First-principles data

DFT-HSE06 run on triclinic Al2Ga2SeTe5 (space group P1) finished: calculated energy gap = 0.98 eV
DFT-HSE06 run on rhombohedral TiAu3Zn3 (space group R-3) finished: calculated energy gap = 0.00 eV
DFT-HSE06 run on orthorhombic Ag2PO4 (space group Fddd), (001) facet, 8.9 Å film finished: calculated energy gap = 0.00 eV
DFT-HSE06 run on WRu3CoSi5 (space group P4mm) finished: calculated energy gap = 0.00 eV
DFT-HSE06 run on trigonal La3BiS2 (space group P-3m1), (11-20) facet, 8.6 Å film finished: calculated energy gap = 0.00 eV
DFT-r2SCAN run on orthorhombic Ba2IrO3 (space group Immm), (010) facet, 8.0 Å film finished: calculated energy gap = 0.00 eV
DFT-HSE06 run on TaRu3, (0001)-oriented slab, about 9 Å thick, with Rh for the outermost Ru finished: calculated energy gap = 0.00 eV
DFT-HSE06 run on TiCu2 (space group P63/mmc) finished: calculated energy gap = 0.00 eV
DFT-PBEsol run on tetragonal Ti4Co5Ag (space group P4/mmm), (110) facet, 6.3 Å film finished: calculated energy gap = 0.00 eV
DFT-HSE06 run on tetragonal Sc3Pd2Cu (space group P4/mmm), (110) facet, 9.2 Å film finished: calculated energy gap = 0.00 eV
PBEsol+DMFT run on ZrTiAs2 (space group R3m) finished: calculated energy gap = 0.00 eV
GW (G0W0@r²SCAN) run on monoclinic Mg2Sn3O8 (space group C2/m) finished: calculated energy gap = 4.72 eV
DFT-HSE06 run on tetragonal DyFeSi (space group P4/nmm) finished: calculated energy gap = 0.00 eV
HSE06+D3 run on orthorhombic MoSSe (space group Pmma) finished: calculated energy gap = 1.44 eV [measured: MoSSe (P3m1): optical gap = 1.68 eV (film, 1 layer, photoluminescence)]
DFT-PBEsol run on monoclinic Hf3ZrC2N2 (space group C2/m), (010) facet, 8.1 Å film finished: calculated energy gap = 0.00 eV
r²SCAN+D3(BJ) run on orthorhombic Ta3NbSe8 (space group Imm2) finished: calculated energy gap = 0.00 eV